* MnNbO$_4$ [P$\bar{1}$]: HSE06 hybrid DFT calculated lowest direct bandgap 2.75 eV
* LiAlS2 [Pna21], (110) surface: r²SCAN+rVV10 surface energy σ 0.8 J m⁻²
* ThFe$_4$Al$_8$ [I4/mmm]: r2SCAN meta-GGA E$_f$ -0.4 eV/atom
* orthorhombic Hf₄TlN₂ [No. 63]: r2SCAN meta-GGA E$_f$ -1.0 eV/atom
* A15 Nb$_3$Te(110) surface: r2SCAN meta-GGA (remark: on (110), next to Nb) kinetic barrier to dissociation of surface-bound CH$_4$ with the r2SCAN meta-GGA 0.66 eV, r²SCAN barrier height E$_b$ for dissociative chemisorption of gaseous CH$_4$ 0.429 eV, energy of dissociatively adsorbed CH$_4$ with adjacent fragments, using the r²SCAN functional -0.70 eV, E$_{TS}$ for CH$_4$ dissociation in r2SCAN 0.43 eV
* Cd$_3$BeSe$_4$ [P$\bar{4}$3m], F at an interstitial site: r²SCAN+rVV10 (remark: may include the filling of a band) interstitial fluorine binding energy 2.34 eV
* B2 SrTe: r²SCAN+rVV10 cell volume per atom 33 Å^3/atom
* HgAu$_2$SnSe$_3$S(110) surface [Cm]: r²SCAN+rVV10 (remark: perhaps lowered by a distortion) surface energy σ 0.4 J m⁻²
* AgIn5Se8 [P-42m]: G0W0 with spin-orbit coupling calculated bandgap energy 1.4 eV; vs experiment: band gap 1.1 eV (polycrystal, UV-vis absorption edge)
* Cu$_2$GeTeS$_2$ [Imm2], temperature: 300: Boltzmann equation in PET-MAD, on a structure that the potential relaxed and DFT didn't average lattice thermal conductivity at 300 K from the Boltzmann transport equation with a machine-learned potential 4.67 W m⁻¹ K⁻¹, κ$_{ph}$ at 300 K along the most thermally conductive direction, from the BTE using a machine learning potential (MLP) 5.77 W m⁻¹ K⁻¹, lowest directional lattice thermal conductivity at 300 K from the Boltzmann transport equation with a machine-learning interatomic potential 4.07 W m⁻¹ K⁻¹, MLIP-based Boltzmann-transport lattice thermal conductivity anisotropy (highest/lowest direction) at 300 K 1.42, average isotopically pure lattice thermal conductivity at 300 K (BTE, machine-learning potential) 4.72 W m⁻¹ K⁻¹, average phonon linewidth as a percentage of frequency at 300 K from a BTE calculation with a machine learning potential (MLP) 2.65 %
* ZrPdZn [P63/mmc]: r2SCAN meta-GGA ρ 8.76 g/cm^3, E$_{compound}$ − E$_{competing}$ phases -3 meV/atom, E$_{coh}$ per atom 4.35 eV/atom, electronic DOS g(E$_F$) 0.64 per eV per atom
* HfCu$_5$Al$_7$ [Imm2]: r2SCAN meta-GGA cell volume per atom 14 Å^3/atom
* ZrB$_{12}$(211) surface [Fm$\bar{3}$m]: r2SCAN meta-GGA surface energy σ 3.0 J m⁻²
* pyrite-type SnO$_2$: r²SCANh calculated lowest direct bandgap 2.67 eV, ρ 7.63 g/cm^3, E$_{compound}$ − E$_{competing}$ phases 104 meV/atom; vs experiment: SnO2 (cassiterite, P42/mnm): density 7 g/cm³ (synthetic); SnO2 (tetragonal, P42/mnm): band gap 3.6 eV
* MgAgAs-type TiPtGe: RPBE (remark: +2.32 eV on another face) E$_{ads}$(C) from RPBE 1.75 eV
* Ti$_5$O(11$\bar{2}$) surface [C2/c]: r2SCAN meta-GGA surface energy σ 2.2 J m⁻²
* Ag$_{24}$Mg$_7$CrF$_{48}$ [P$\bar{1}$]: r2SCAN meta-GGA (remark: the magnetic order is undecided) magnetization M 0.1 μB per atom
* NaBiO$_2$ [C2/c]: HSE06 hybrid DFT calculated lowest direct bandgap 1.88 eV
* NiRuS4 [P21/c], interstitial He: r2SCAN meta-GGA interstitial helium binding energy -2.27 eV, relaxation volume of one He interstitial 7.3 Å^3, net cell magnetic moment change ΔM for one added He atom 0.00 Bohr magnetons
* K2NaAlAs2 [Ibam], (010) surface: the study of adsorption in HSE06+D4 (starting from r²SCAN+rVV10's structures) C adsorption energy (HSE06+D4) 5.37 eV
* Mg2Ag5Cd5 [C2/m]: r2SCAN meta-GGA K$_0$ 76 GPa
* LaPt$_3$Ga$_2$ [P6/mmm], neutral missing Pt atom: r²SCAN with the RPA's correction formation energy of a neutral Pt vacancy including the random phase approximation correction 2.06 eV
* Cu$_2$InAlSe$_2$S$_2$(100) surface [C2]: r2SCAN meta-GGA surface energy σ 0.8 J m⁻²
* CaF2-type NiSi$_2$: r²SCAN, for its lowest face specific surface energy 1.14 J m⁻², WF 4.66 eV; vs experiment: work function 5.03 eV